Formula	Space group	System	Theory	Result	expt.
orthorhombic Mg3PAs	Cmme	-	PBE	unit cell dimension a 8.529 angstrom; lattice parameter b 8.768 angstrom; c lattice constant 6.115 angstrom; crystal density 2.597 g/cm3; mean NN distance 2.624 angstrom; smallest first-neighbour distance of arsenic 2.677 angstrom	-
L12 PtNi3	-	-	PBE	unit cell dimension a 3.655 angstrom; crystal density 12.62 g/cm3; mean NN distance 2.584 angstrom	a = 3.67 Å (cP4)
monoclinic Pd3NiGe4	Pm	under 2.5 GPa pressure	PBEsol	unit cell dimension a 5.595 angstrom; lattice parameter b 3.524 angstrom; c lattice constant 6.061 angstrom; crystal density 9.289 g/cm3; mean NN distance 2.427 angstrom; smallest first-neighbour distance of germanium 2.396 angstrom	-
Mg2Sn2STe3	Pmmm	-	PBEsol	unit cell dimension a 4.187 angstrom; lattice parameter b 6.079 angstrom; c lattice constant 8.404 angstrom; crystal density 5.441 g/cm3; mean NN distance 2.918 angstrom; smallest first-neighbour distance of sulfur 2.834 angstrom	-
monoclinic In8Te3Se3S2	Pm	-1% (001) biaxial strain	r2SCAN+D3(BJ)	unit cell dimension a 7.009 angstrom; lattice parameter b 4.063 angstrom; c lattice constant 17.29 angstrom; crystal density 5.404 g/cm3; mean NN distance 2.656 angstrom; smallest first-neighbour distance of selenium 2.653 angstrom	-
cubic CuFeNi4O8	F-43m	-	PBE+U	unit cell dimension a 8.323 angstrom	-
trigonal Sn2GeSeTe2	P-3m1	+0.8% (0001) biaxial strain	PBEsol	unit cell dimension a 4.288 angstrom; c lattice constant 10.45 angstrom; crystal density 6.428 g/cm3; mean NN distance 2.980 angstrom; smallest first-neighbour distance of germanium 2.976 angstrom; longest Ge bond length in the first coordination shell 2.976 angstrom	-
RuNbO4	Cmmm	-1.2% uniaxial strain along [010]	PBEsol	unit cell dimension a 6.484 angstrom; lattice parameter b 6.517 angstrom; c lattice constant 3.111 angstrom; crystal density 6.517 g/cm3; mean NN distance 1.991 angstrom; smallest first-neighbour distance of ruthenium 1.988 angstrom	-
monoclinic GeSiSb2O	Cc	+1% strain applied along the [001] axis	PBEsol	unit cell dimension a 11.29 angstrom; lattice parameter b 6.530 angstrom; c lattice constant 6.505 angstrom; crystal density 4.989 g/cm3; mean NN distance 2.082 angstrom; smallest first-neighbour distance of oxygen 1.657 angstrom	-
tetragonal Sr2Ti2Sb2OF2	I4/mmm	+1% (001) biaxial strain	PBE	unit cell dimension a 4.153 angstrom; c lattice constant 21.06 angstrom; crystal density 5.197 g/cm3; mean NN distance 2.449 angstrom; smallest first-neighbour distance of fluorine 2.506 angstrom; longest F bond length in the first coordination shell 2.506 angstrom	unstrained Sr2Ti2Sb2OF2 (I4/mmm): a = 4.109 Å
monoclinic Al2B4N5P	Cm	+1.6% (001) biaxial strain	rev-vdW-DF2	unit cell dimension a 14.42 angstrom; lattice parameter b 2.865 angstrom; c lattice constant 9.145 angstrom; crystal density 2.359 g/cm3; mean NN distance 1.581 angstrom; smallest first-neighbour distance of phosphorus 1.847 angstrom	-
monoclinic Bi4AsTe4Cl	C2/m	-3% (100) biaxial strain	PBE+D3(BJ)	unit cell dimension a 20.36 angstrom; lattice parameter b 4.163 angstrom; c lattice constant 7.231 angstrom; crystal density 7.942 g/cm3; mean NN distance 3.007 angstrom; smallest first-neighbour distance of arsenic 2.995 angstrom	-
LiAg2Ge	Fm-3m	-	PBE	unit cell dimension a 6.431 angstrom; crystal density 7.376 g/cm3; mean NN distance 2.785 angstrom	a = 6.326 Å (diffraction)
tetragonal HfTiO4	I-4m2	-	PBE	unit cell dimension a 3.911 angstrom; c lattice constant 10.15 angstrom; crystal density 6.213 g/cm3; mean NN distance 1.997 angstrom; smallest first-neighbour distance of oxygen 1.989 angstrom; longest O bond length in the first coordination shell 2.152 angstrom	HfTiO4 (Pbcn): density = 7.21 g/cm³
rhombohedral Zr2Ta3N5	R-3m	under 20 GPa pressure	r2SCAN	unit cell dimension a 3.105 angstrom; c lattice constant 37.83 angstrom; crystal density 12.55 g/cm3; mean NN distance 2.173 angstrom	-
rhombohedral Sn2GeSi	R3m	-	r2SCAN	unit cell dimension a 4.271 angstrom; c lattice constant 21.34 angstrom; crystal density 4.996 g/cm3; mean NN distance 2.590 angstrom	-